La₂Ni₄Zn₃Ge₃ [P6/mmm, #191] (under biaxial strain of -2.4% in the (0001) plane) was studied in PBE, where its mean density of states in a window of roughly ±0.4 eV centred on EF equals 0.501 states/eV per atom. β-indium monoselenide (ε_biax = +1.5% in the (0001) plane, all other strains zero) was studied in HSE06@PBE, where its theoretical band gap equals 0.7 eV. As measured, unstrained InSe (P63/mmc) has a band gap of 1.27 eV (300 K, optical absorption).